Calculated properties

## HgPb$_3$Se$_2$Te$_2$ [Cmmm], under biaxial strain of -2.4% in the (010) plane
DFT-PBEsol results
atomic volume: 28.5 Å^3/atom

## ScTiP$_2$ [P4/mmm]
PET-OMAD-S (machine-learned potential) results
atomic volume: 16.3 Å^3/atom

## ZrHgS$_2$ [R-3m]
PET-OMAD-S (machine-learned potential) results
atomic volume: 23.6 Å^3/atom

## cubic TaC
PET-OMat-S (machine-learned potential) results
atomic volume: 11.2 Å^3/atom
measured: volume = 11.04 Å³/atom (diffraction)

## Be4ZnTe5 [I-4m2]
PET-OMat-S+D3(BJ) (machine-learned potential) results
atomic volume: 23.0 Å^3/atom

## CoNi$_4$Al$_5$ [P3m1], at p = 2 GPa
EAM (force field) results
atomic volume: 12.4 Å^3/atom

## CoCu$_8$ [I4/mmm]
DFT-PBEsol results
atomic volume: 11.2 Å^3/atom

## Ta$_7$Ru [I4/mmm]
DFT-PBEsol results
atomic volume: 17.0 Å^3/atom

## PbWS$_2$Se$_2$ [P-3m1]
r²SCAN+rVV10 results
atomic volume: 22.5 Å^3/atom

## MnFeGe [Pmmn], at p = 8 GPa
DFT (r2SCAN) results
atomic volume: 12.7 Å^3/atom

## chalcopyrite AgAlSe$_2$, +0.8% [110] uniaxial strain
PET-OMat-S (machine-learned potential) results
atomic volume: 25.3 Å^3/atom
measured: unstrained AgAlSe2 (I-42d): volume = 23.83 Å³/atom (diffraction)

## SrLaAgSe$_3$ [C2/m], under biaxial strain of -0.75% in the (010) plane
PET-OMAD-S (machine-learned potential) results
atomic volume: 27.0 Å^3/atom